| Crystal | Space group | System | Theory | Remark | Valence band maximum below the vacuum level [eV] | measured |
|---|---|---|---|---|---|---|
| orthorhombic cadmium vanadium oxide CdVO$_3$ | Pnma, no. 62 | (100)-oriented surface, 14.3 Å thick | HSE06 | - | 5.1 | - |
| trigonal nickel diselenide | P-3m1, no. 164 | 2D sheet, layer count 1 | LDA | - | 4.9 | - |
| fluorite cerium(IV) oxide | - | (111)-oriented surface, 9.3 Å thick | r2SCAN-L | - | 6.3 | CeO2 (Fm-3m): ionisation energy 7.55 eV (film, (111) face, photoelectron spectroscopy) |
| tetragonal potassium indium bromide K$_3$In$_2$Br$_5$ | I4/mmm, no. 139 | (110)-oriented surface, 6.5 Å thick | HSE06 | - | 5.3 | - |
| monoclinic Na$_2$HOBr | P2$_1$/m, no. 11 | (010)-oriented surface, 3.7 Å thick | GGA-PBEsol | doubtful: this method may have relaxed the cell to another structure than the given one | 5.8 | - |
| monoclinic rubidium silver mercury telluride RbAgHgTe$_2$ | C2/m, no. 12 | (100)-oriented surface, 13.7 Å thick | GGA-PBEsol | - | 3.9 | - |
| orthorhombic yttrium scandium nitride Y$_2$ScN$_3$ | Immm, no. 71 | (010)-oriented surface, 4.8 Å thick | r²SCAN | - | 3.1 | - |
| NaLiBe2As2 | P-3m1 | (11-20) surface, 7.6 Å film | r²SCAN | - | 4.6 | - |
| orthorhombic Ba$_2$CdAsBi | Cmc2$_1$, no. 36 | (110)-oriented surface, 13.7 Å thick | r²SCAN | - | 2.6 | - |
| orthorhombic ordered Hg$_{0.25}$Zn$_{0.75}$S$_{0.25}$Te$_{0.75}$ | Amm2, no. 38 | (010)-oriented surface, 17.0 Å thick | GGA-PBEsol | - | 5.2 | - |
| Rb2AgRhCl6 | - | (10-10) film, about 12 Å thick (on the ordered crystal's own axes), with K for the outermost Rb | HSE06 | - | 6.1 | - |
| CdTe | Pnma | (001) surface, 15.3 Å film | HSE06 | - | 5.7 | CdTe (phase not stated): ionisation energy 5.78 eV (p-type, quoted as hole affinity) |
| monoclinic hafnium tin sulfide HfSnS$_4$ | P2$_1$/m, no. 11 | 2D sheet, layer count 1 | SCAN | - | 6.9 | - |
| orthorhombic Sc$_2$S$_2$Se | Immm, no. 71 | (100)-oriented surface, 7.4 Å thick | HSE12s | - | 5.7 | - |
| ordered Hf$_{0.4}$Zr$_{0.6}$S$_{1.4}$Se$_{0.6}$ | - | Sn on the Hf site (Sn$_\text{Hf}$) (next to 2 S and 4 Se) in a sheet, substitution level 1/4 | vdW-DF-C09 | - | 6.2 | - |
| SrHN | Pnma | (010) surface, 7.8 Å film | HSE06 | - | 3.6 | - |
| monoclinic copper tin gallium oxide CuSn$_2$GaO$_4$ | C2/m, no. 12 | (100)-oriented surface, 16.9 Å thick | mBEEF | - | 4.8 | - |
| rhombohedral ordered Sn$_{0.25}$Ge$_{0.75}$S$_{0.5}$Se$_{0.5}$ | R3m, no. 160 | (11-20)-oriented surface, 3.9 Å thick | HSE06 | - | 5.3 | - |
| Sr2CuFeO3S | P4/nmm | (100) surface, 5.8 Å film | HSE06 | - | 3.5 | - |
| orthorhombic Sr$_3$SiO | Pnma, no. 62 | (001)-oriented surface, 3.5 Å thick | HSE12s | - | 2.5 | - |
| monoclinic cadmium mercury telluride Cd$_2$HgTe$_3$ | Cc, no. 9 | (010)-oriented surface, 20.7 Å thick | GGA-PBEsol | - | 5.1 | - |
| SrAl2As2 | P63/mmc | (11-20) surface, 8.0 Å film | LDA | - | 3.7 | - |
| Y2LuScO6 | P21/c | (001) surface, 8.6 Å film | GGA-PBEsol | - | 5.5 | - |
| tetragonal lithium uranium oxide Li$_4$UO$_5$ | I4/m, no. 87 | (110)-oriented surface, 9.5 Å thick | TASK | - | 5.4 | - |